Calculated properties

Q: What does PET-OMAD-S (machine-learned potential) give for chalcopyrite CuAlS2 (I-42d)?
A: The κl,avg (300 K) is 6.335 W m⁻¹ K⁻¹, the κL perpendicular to c at room temperature is 6.242 W m⁻¹ K⁻¹, the c-axis lattice thermal conductivity at room temperature is 6.522 W m⁻¹ K⁻¹ and the orientation-averaged phonon thermal conductivity at room temperature for isotopically pure material is 6.357 W m⁻¹ K⁻¹.

Task: estimate the PET-MAD-S 1.6 (machine-learned potential) result for Al2C2Ca (No. 164).
Answer: κl,avg (300 K) 29.03 W m⁻¹ K⁻¹, κL perpendicular to c at room temperature 33.52 W m⁻¹ K⁻¹, c-axis lattice thermal conductivity at room temperature 20.03 W m⁻¹ K⁻¹ and orientation-averaged phonon thermal conductivity at room temperature for isotopically pure material 29.90 W m⁻¹ K⁻¹

Q: What does PET-OMat-S (machine-learned potential) give for Au2BaO4 (No. 88)?
A: The κl,avg (300 K) is 8.683 W m⁻¹ K⁻¹, the κL perpendicular to c at room temperature is 8.188 W m⁻¹ K⁻¹, the c-axis lattice thermal conductivity at room temperature is 9.672 W m⁻¹ K⁻¹ and the orientation-averaged phonon thermal conductivity at room temperature for isotopically pure material is 8.709 W m⁻¹ K⁻¹.

Task: estimate the PET-OMat-S (machine-learned potential) result for germanium disulfide (GeS2) (No. 122) (at a pressure of 6 GPa).
Answer: κl,avg (300 K) 5.993 W m⁻¹ K⁻¹, κL perpendicular to c at room temperature 4.756 W m⁻¹ K⁻¹, c-axis lattice thermal conductivity at room temperature 8.468 W m⁻¹ K⁻¹ and orientation-averaged phonon thermal conductivity at room temperature for isotopically pure material 6.253 W m⁻¹ K⁻¹

Q: What does PET-MAD-S 1.6 (machine-learned potential) give for AgBa2ClO2 (No. 166)?
A: The κl,avg (300 K) is 3.054 W m⁻¹ K⁻¹, the κL perpendicular to c at room temperature is 3.365 W m⁻¹ K⁻¹, the c-axis lattice thermal conductivity at room temperature is 2.431 W m⁻¹ K⁻¹ and the orientation-averaged phonon thermal conductivity at room temperature for isotopically pure material is 3.072 W m⁻¹ K⁻¹.

Task: estimate the PET-OMAD-S (machine-learned potential) result for monoclinic hafnium oxide (No. 14) (+3% [001] uniaxial strain).
Answer: κl,avg (300 K) 10.04 W m⁻¹ K⁻¹ and orientation-averaged phonon thermal conductivity at room temperature for isotopically pure material 10.07 W m⁻¹ K⁻¹
Experimentally, unstrained HfO2 (monoclinic, P21/c) has a thermal conductivity of 1.14 W/(m K).

Task: estimate the PBEsol result for zinc-blende InP (F-43m) (+3.6% shear strain between [110] and [001]) (remark: doubtful).
Answer: κl,avg (300 K) 58.00 W m⁻¹ K⁻¹ and orientation-averaged phonon thermal conductivity at room temperature for isotopically pure material 58.54 W m⁻¹ K⁻¹
When unstrained InP (zincblende, F-43m) is measured, the thermal conductivity is 68 W/(m K) (298 K).

Task: estimate the PET-MAD-S 1.6 (machine-learned potential) result for GeSi2 (No. 141) (at a pressure of 1 GPa).
Answer: κl,avg (300 K) 67.46 W m⁻¹ K⁻¹, κL perpendicular to c at room temperature 78.06 W m⁻¹ K⁻¹, c-axis lattice thermal conductivity at room temperature 46.28 W m⁻¹ K⁻¹ and orientation-averaged phonon thermal conductivity at room temperature for isotopically pure material 78.66 W m⁻¹ K⁻¹

Task: estimate the r²SCAN result for zinc-blende Si0.5Ge0.5 (No. 216).
Answer: κl,avg (300 K) 132.0 W m⁻¹ K⁻¹ and orientation-averaged phonon thermal conductivity at room temperature for isotopically pure material 199.7 W m⁻¹ K⁻¹

Task: estimate the PET-OMAD-S+D3(BJ) (machine-learned potential) result for AlCNSi (No. 156) ((11-20) biaxial strain, ε = -3%).
Answer: κl,avg (300 K) 347.1 W m⁻¹ K⁻¹, κL perpendicular to c at room temperature 386.3 W m⁻¹ K⁻¹, c-axis lattice thermal conductivity at room temperature 268.8 W m⁻¹ K⁻¹ and orientation-averaged phonon thermal conductivity at room temperature for isotopically pure material 361.1 W m⁻¹ K⁻¹

Task: estimate the PET-MAD-S 1.6 (machine-learned potential) result for Cd2MgO3 (No. 164).
Answer: κl,avg (300 K) 6.184 W m⁻¹ K⁻¹, κL perpendicular to c at room temperature 6.286 W m⁻¹ K⁻¹, c-axis lattice thermal conductivity at room temperature 5.979 W m⁻¹ K⁻¹ and orientation-averaged phonon thermal conductivity at room temperature for isotopically pure material 6.285 W m⁻¹ K⁻¹

Q: What does PBEsol give for wurtzite gallium nitride (No. 186)?
A: The κl,avg (300 K) is 225.2 W m⁻¹ K⁻¹, the κL perpendicular to c at room temperature is 226.6 W m⁻¹ K⁻¹, the c-axis lattice thermal conductivity at room temperature is 222.4 W m⁻¹ K⁻¹ and the orientation-averaged phonon thermal conductivity at room temperature for isotopically pure material is 304.8 W m⁻¹ K⁻¹.
As measured, it has a thermal conductivity of 2 W/(cm K) (approximate), a thermal conductivity of 2 W/(cm K) (single crystal, 1e+18 carriers per cm³, in the basal plane, 298 K, n-type, laser flash) and a thermal conductivity of 2 W/(cm K) (single crystal, 1e+18 carriers per cm³, along c, 298 K, n-type, laser flash).

Q: What does PET-MAD-S 1.6+D3(BJ) (machine-learned potential) give for thortveitite (scandium disilicate) (at a pressure of 6 GPa)?
A: The κl,avg (300 K) is 7.890 W m⁻¹ K⁻¹ and the orientation-averaged phonon thermal conductivity at room temperature for isotopically pure material is 7.900 W m⁻¹ K⁻¹.
As measured, Sc2Si2O7 (C2/m) at ambient pressure has a thermal conductivity of 9.3 W/(m K) (polycrystal, 295 K, steady-state thermoreflectance).

Q: What does PET-MAD-S 1.6 (machine-learned potential) give for AsBaFZn (No. 129)?
A: The κl,avg (300 K) is 4.026 W m⁻¹ K⁻¹, the κL perpendicular to c at room temperature is 4.694 W m⁻¹ K⁻¹, the c-axis lattice thermal conductivity at room temperature is 2.691 W m⁻¹ K⁻¹ and the orientation-averaged phonon thermal conductivity at room temperature for isotopically pure material is 4.050 W m⁻¹ K⁻¹.

Q: What does PBEsol give for ordered Cd0.5Hg0.5Se (No. 156) (4/4 SL) (remark: doubtful)?
A: The κl,avg (300 K) is 1.333 W m⁻¹ K⁻¹, the c-axis lattice thermal conductivity at room temperature is 1.215 W m⁻¹ K⁻¹ and the orientation-averaged phonon thermal conductivity at room temperature for isotopically pure material is 1.344 W m⁻¹ K⁻¹.

Q: What does PET-OMAD-S (machine-learned potential) give for half-Heusler LuNiSb (F-43m)?
A: The κl,avg (300 K) is 8.393 W m⁻¹ K⁻¹ and the orientation-averaged phonon thermal conductivity at room temperature for isotopically pure material is 8.451 W m⁻¹ K⁻¹.
In the lab, it shows a thermal conductivity of 5.9 W/(m K) (polycrystal, 300 K, less the electrons' part, laser flash).

Q: What does PBEsol give for delafossite CuInO2 (remark: doubtful: two programs disagree under PBEsol)?
A: The κl,avg (300 K) is 26.40 W m⁻¹ K⁻¹, the κL perpendicular to c at room temperature is 23.36 W m⁻¹ K⁻¹, the c-axis lattice thermal conductivity at room temperature is 32.48 W m⁻¹ K⁻¹ and the orientation-averaged phonon thermal conductivity at room temperature for isotopically pure material is 26.96 W m⁻¹ K⁻¹.

Q: What does PET-MAD-S 1.6 (machine-learned potential) give for Al2As2GaP (No. 119) (-2% [001] uniaxial strain)?
A: The κl,avg (300 K) is 35.30 W m⁻¹ K⁻¹, the κL perpendicular to c at room temperature is 40.26 W m⁻¹ K⁻¹ and the orientation-averaged phonon thermal conductivity at room temperature for isotopically pure material is 35.83 W m⁻¹ K⁻¹.

Q: What does PET-MAD-S 1.6 (machine-learned potential) give for ordered ZnS0.25Se0.75 (No. 160)?
A: The κl,avg (300 K) is 15.80 W m⁻¹ K⁻¹, the κL perpendicular to c at room temperature is 16.69 W m⁻¹ K⁻¹ and the orientation-averaged phonon thermal conductivity at room temperature for isotopically pure material is 16.58 W m⁻¹ K⁻¹.

Task: estimate the r²SCAN result for ordered Mg0.8Zn0.2O (No. 139).
Answer: κl,avg (300 K) 22.05 W m⁻¹ K⁻¹, κL perpendicular to c at room temperature 24.96 W m⁻¹ K⁻¹ and orientation-averaged phonon thermal conductivity at room temperature for isotopically pure material 23.11 W m⁻¹ K⁻¹

Q: What does r²SCAN give for wurtzite GaSb (P63mc)?
A: The κl,avg (300 K) is 30.54 W m⁻¹ K⁻¹, the κL perpendicular to c at room temperature is 31.05 W m⁻¹ K⁻¹, the c-axis lattice thermal conductivity at room temperature is 29.53 W m⁻¹ K⁻¹ and the orientation-averaged phonon thermal conductivity at room temperature for isotopically pure material is 31.20 W m⁻¹ K⁻¹.
As measured, GaSb (F-43m) has a thermal conductivity of 36 W/(m K) (1.5e+17 carriers per cm³, 300 K, p-type). As measured, GaSb (cubic, F-43m) has a thermal conductivity of 0.33 W/(cm K), or 33 W/(m K) (300 K). As measured, GaSb (zincblende, F-43m) has a thermal conductivity of 0.33 W/(cm K).

Task: estimate the PET-OMAD-S (machine-learned potential) result for Cd2HgTe3 (P3m1).
Answer: κl,avg (300 K) 1.441 W m⁻¹ K⁻¹, κL perpendicular to c at room temperature 1.572 W m⁻¹ K⁻¹, c-axis lattice thermal conductivity at room temperature 1.179 W m⁻¹ K⁻¹ and orientation-averaged phonon thermal conductivity at room temperature for isotopically pure material 1.449 W m⁻¹ K⁻¹

Q: What does PBEsol give for HgS2SeZn2 (No. 44) (remark: doubtful)?
A: The κl,avg (300 K) is 2.344 W m⁻¹ K⁻¹ and the orientation-averaged phonon thermal conductivity at room temperature for isotopically pure material is 2.394 W m⁻¹ K⁻¹.

Task: estimate the r²SCAN result for zircon-type bismuth vanadate.
Answer: κl,avg (300 K) 2.237 W m⁻¹ K⁻¹, κL perpendicular to c at room temperature 1.886 W m⁻¹ K⁻¹, c-axis lattice thermal conductivity at room temperature 2.941 W m⁻¹ K⁻¹ and orientation-averaged phonon thermal conductivity at room temperature for isotopically pure material 2.238 W m⁻¹ K⁻¹
Experiment gives BiVO4 (C2/c) a thermal conductivity of 1.74 W/(m K) (polycrystal, 96% dense, 295 K, laser flash diffusivity with DSC heat capacity).